Simulation summary

Calculations on the (10-10) surface of ZrNiAl (space group P-62m) (6.0 Å film) with PBE yield a calculated band gap of 0.00 eV. Calculations on an ordered AlP$_{0.2}$As$_{0.6}$Sb$_{0.2}$(11$\bar{2}$0) slab (space group R3m) (film 4.1 angstroms in thickness) with PBE yield a calculated band gap of 1.88 eV. With LDA, we obtain for a sheet of SiP (space group C2/m) (1-layer) a calculated band gap of 1.75 eV. In the lab, bulk SiP (Cmc21) shows a band gap of 1.71 eV. Calculations on a chalcopyrite MgSiN$_{2}$(110) slab (film 4.9 angstroms in thickness) with HSE06@PBE yield a calculated band gap of 3.21 eV. Experimentally, bulk MgSiN2 (wurtzite-type superstructure, orthorhombic, Pna21) has a band gap of 5.6 eV (powder, X-ray absorption and emission spectroscopy). With LDA, we obtain for Fe$_{2}$CoPd (space group P4/mmm) a calculated band gap of 0.00 eV. Calculations on a Ge$_{2}$N$_{2}$O(010) slab (space group Cmc2$_{1}$) (film 11.6 angstroms in thickness) with PBEsol yield a calculated band gap of 1.77 eV. With LDA, we obtain for the (010) surface of RuRhCoAl3 (space group Amm2) (8.3 Å film) a calculated band gap of 0.00 eV. Calculations on NbVSe$_{5}$ (space group Pm) with LDA yield a calculated band gap of 0.29 eV.